DFT results

A free-standing 2D crystal of W4S3O5 was studied in PBEsol0 (remark: doubtful), where its ionization energy equals 6.1 eV.
Within DFT-r2SCAN, the (111) surface of Mg3P2 (space group Pn-3m) (10.4 Å film) is found to have a surface energy of 0.5 J/m².
ScSi2NbTe8 (space group Cm) was studied in PET-OMAD-S (machine-learned potential), where its volume equals 27 Å³ per atom.
A sheet of BiSb5Te9 (space group Cm) (1 layer) was studied in r2SCAN+D3(BJ), where its formation energy equals -0.1 eV per atom.
The neutral O vacancy (site 2 of 3) in HfTi3O8 (space group C222) (36-atom cell) was studied in DFT-PBEsol (remark: doubtful), where its net spin moment of the cell equals 0.417 μB and its largest spin moment on one atom equals 0.064 μB.
Within PET-MAD-S 1.6 (machine-learned potential), Au6AsPS6 (space group R3) is found to have a formation energy of -0.1 eV per atom.
Within DFT-r2SCAN, WTi3C4 (space group R-3m) is found to have a density of states within about 0.4 eV of the Fermi level of 0.256 states/eV per atom.
A substitutional B impurity at the N site (site 1 of 2) in Hf4CN3 (space group R-3m) (16.7% B) was studied in rSCAN, where its density of states within about 0.4 eV of the Fermi level equals 0.261 states/eV per atom.
Cr substituting for W in NbWSe2Te2 (space group P-6m2) (1 in 4) was studied in rev-vdW-DF2, where its lattice constant a equals 3.488 Å, its lattice constant c equals 13.28 Å, its mean distance from the doped site to its 6 nearest neighbours equals 2.655 Å and its change in volume per atom equals -0.674 %.
The neutral Al vacancy in AlBSb2 (space group R3m) (28-atom cell, from the pure elements) was studied in DFT-r2SCAN, where its formation energy equals 1.0 eV.
The neutral Si vacancy in magnesium silicon nitride (space group P3m1) (36-atom cell) was studied in DFT-PBEsol, where its calculated widest gap near the Fermi level equals 1.829 eV and its calculated gap between filled and empty levels equals 0.000 eV. Experiment gives undoped MgSiN2 (wurtzite-type superstructure, orthorhombic, Pna21) a band gap of 5.6 eV (powder, X-ray absorption and emission spectroscopy).
Within DFT-PBE, a (11-20)-oriented SrAl2Si2 surface (space group P-3m1) (6.3 Å film) is found to have a work function of 3.8 eV.